Calculated properties

Task: estimate the PBEsol result for triclinic Au<sub>2</sub>InSb (space group P-1).
Answer: density of electronic states g(E) within roughly 0.4 eV on either side of the Fermi level 0.407 states/eV per atom and total energy with respect to the Pm-ordered phase 2.608 meV atom⁻¹

Task: estimate the HSE06 result for tetragonal SrCuZnGe<sub>2</sub> (space group I-4m2).
Answer: atomic volume 19.5 Å3/atom

Q: What does r²SCAN give for tetragonal ZrAlMoN<sub>3</sub> (space group I4mm)?
A: The mass per unit volume is 6.910 g/cm^3, the mean distance to the closest neighbouring atom is 2.064 Å, the a-axis length is 3.061 Å, the unit cell dimension c is 13.14 Å and the ⟨d⟩ from the Al site to its 6 NNs is 2.096 Å.

Q: What does PBEsol give for tetragonal TiCo<sub>8</sub> (space group I4/mmm)?
A: The computed bandgap energy is 0.00 eV.

Task: estimate the HSE06 result for NiAs-type AuSn (+0.75% uniaxial strain along [0001]).
Answer: computed bandgap energy 0.00 eV
As measured, unstrained AuSn (B8_1, P63/mmc) has a band gap of 0 eV (a metal, no gap).

Task: estimate the PET-MAD-S 1.6 (machine-learned potential) result for trigonal BaSr<sub>2</sub>RuSb<sub>2</sub>O<sub>6</sub> (space group P3m1) (+2% biaxial strain in the (0001) plane).
Answer: atomic volume 16.6 Å3/atom

Q: What does HSE06 give for tetragonal FeCo<sub>8</sub> (space group I4/mmm) (+2% uniaxial strain along [110], other dimensions held)?
A: The computed bandgap energy is 0.00 eV.

Q: What does rMS-RPBEl give for tetragonal RuCu<sub>3</sub>Al<sub>4</sub> (space group P4/mmm) (remark: doubtful: it includes the strain energy of another functional's geometry)?
A: The enthalpy of formation is -0.40 eV atom⁻¹.

Task: estimate the MACE-MPA-0 (machine-learned potential) result for tetragonal CrSn<sub>2</sub>O<sub>6</sub> (space group P4<sub>2</sub>/mnm) (-0.8% uniaxial strain along [110]).
Answer: strain energy per atom 0.533 meV atom⁻¹ and uniaxial tensile stress (negative in compression) -2.031 GPa

Task: estimate the MACE-MPA-0 (machine-learned potential) result for tetragonal SrCo<sub>2</sub>SiGe (space group I4mm).
Answer: wavenumber of the lowest-lying optical phonon at the Brillouin zone centre (negative if imaginary) 128.5 cm^-1

Q: What does HSE06 give for monoclinic SnPb<sub>5</sub>S<sub>6</sub> (space group P2/m)?
A: The computed lowest direct bandgap is 0.506 eV.

Q: What does AM05 give for rhombohedral SrTiO<sub>3</sub> (space group R-3c)?
A: The atomic volume is 11.9 Å3/atom.
Experiment gives SrTiO3 (Pm-3m) a volume of 11.91 Å³/atom (diffraction).

Task: estimate the EV93 result for C4O2Se4 (space group P21/c) (-0.75% biaxial strain in the (010) plane).
Answer: m<sub>e</sub>* 2.98 mₑ

Task: estimate the rev-vdW-DF2 result for TiNi2Si6 (space group P-3m1).
Answer: density of electronic states g(E) within roughly 0.2 eV on either side of the Fermi level 0.406 states/eV per atom

Task: estimate the r2SCAN+rVV10 result for tetragonal ZnGaAlS<sub>4</sub> (space group I-4) (+2.4% biaxial strain in the (001) plane).
Answer: m<sub>e</sub>* 0.26 mₑ

Task: estimate the B1WC result for β-KrF<sub>2</sub>.
Answer: computed lowest direct bandgap 5.158 eV